We ran GGA-PBE on CdCuSn2O6 (R3) and found that its calculated E_gap is 0.00 eV.
When In2PCl (R-3m) is calculated with PET-OMAD-S (machine-learned potential), the bulk elastic modulus is 48 GPa.
We ran PET-MAD-S 1.6 (machine-learned potential) on rock-salt tin(II) telluride (Fm-3m) (+1% biaxial strain in the (110) plane) and found that its E_strain is 1.410 meV atom⁻¹ and its mean biaxial stress (tension positive) is 0.681 GPa.
We ran GGA-PBEsol on ScGaO3 (Pm-3m) and found that its ν_VRH is 0.429.
We ran PET-OMat-S (machine-learned potential) on RuCuTi2 (P4/mmm) and found that its bulk elastic modulus is 158 GPa.
We ran GGA-PBE on ordered TiSi0.5Ge0.5 (C2/m) (-3.6% biaxial strain in the (010) plane) and found that its mean atomic volume is 14.9 Å3/atom.
When ordered InSe0.5S0.5 (P-6m2) is calculated with r2SCAN+D4, the calculated E_gap is 0.82 eV.
We ran DFT-LDA on MgCd4ZnTe6 (Cm) (remark: doubtful: it includes the strain energy of another functional's geometry) and found that its formation energy is -0.30 eV atom⁻¹.
We ran PET-MAD-S 1.6 (machine-learned potential) on indium(III) phosphide (P4/mmm) and found that its mean atomic volume is 21.7 Å3/atom. Experimentally, InP (F-43m) has a volume of 25.27 Å³/atom (diffraction).
We ran PET-OMAD-S (machine-learned potential) on Hf3TiAl2C2 (P-3m1) (-0.75% biaxial strain in the (0001) plane) and found that its E_strain is 1.559 meV atom⁻¹ and its mean biaxial stress (tension positive) is -2.135 GPa.
We ran GGA-PBEsol on InLiO (P4/mmm) (+4.5% biaxial strain in the (110) plane) (remark: without LO-TO splitting) and found that its ω_max(Γ) is 444 cm^-1.
We ran rSCAN on titanium monosilicide (Cmmm) (-2% uniaxial strain along [100]) and found that its near-Fermi-level density of states (DOS, window half-width ≈ 0.2 eV) is 0.547 states/eV per atom.
When a 2D slab of cobalt bromide is calculated with MS2, the largest atomic spin magnetic moment is 2.510 Bohr magnetons.
We ran PW91 on CsLi3S2 (P-3m1) and found that its directionally averaged hole effective mass (harmonic mean) is 2.697 m₀.
When W3Nb (Cmmm) is calculated with MACE-MPA-0 (machine-learned potential), the lowest zone-center optical phonon frequency (negative if imaginary) is 88.65 cm^-1.
We ran SevenNet-0 (machine-learned potential) on ordered Sc0.5Al0.5N (R-3m) and found that its mean atomic volume is 10.0 Å3/atom.
When Ta2Nb2CN3 (P3m1) is calculated with PET-OMat-S (machine-learned potential) (remark: without LO-TO splitting), the ω_max(Γ) is 703 cm^-1.
We ran Stillinger-Weber (force field) on hexagonal zinc sulphide (+1.6% uniaxial strain along [11-20]) and found that its mean atomic volume is 19.8 Å3/atom. Experimentally, unstrained ZnS (P63mc) has a volume of 19.81 Å³/atom (diffraction).
We ran GGA-PBEsol on Co3Cu3Sn2 (R-3m) and found that its mean atomic volume is 13.1 Å3/atom.
We ran r²SCAN on Fe2Bi2Pb4O13 (Imm2) and found that its largest atomic spin magnetic moment is 3.560 Bohr magnetons.
When simple cubic tin is calculated with PET-MAD-S 1.6 (machine-learned potential), the mean atomic volume is 28.6 Å3/atom. As measured, Sn (I41/amd) has a volume of 27.06 Å³/atom (298 K, diffraction).
We ran GGA-PBEsol on In2BAs3 (P3m1) (+1% uniaxial strain along [0001], other dimensions held) and found that its near-Fermi-level density of states (DOS, window half-width ≈ 0.2 eV) is 0.069 states/eV per atom, its E_strain is 0.945 meV atom⁻¹ and its σ (uniaxial, tension positive) is 1.549 GPa.
When dimagnesium carbide (Fm-3m) (-3.6% uniaxial strain along [001]) is calculated with r2SCAN+D4, the directionally averaged hole effective mass (harmonic mean) is 0.431 m₀, the E_strain is 17.25 meV atom⁻¹ and the σ (uniaxial, tension positive) is -11.93 GPa.
We ran r²SCAN on GeSi2C2Sn (Cm) (+1% uniaxial strain along [010]) and found that its near-Fermi-level density of states (DOS, window half-width ≈ 0.2 eV) is 0.034 states/eV per atom, its E_strain is 0.912 meV atom⁻¹ and its σ (uniaxial, tension positive) is 2.047 GPa.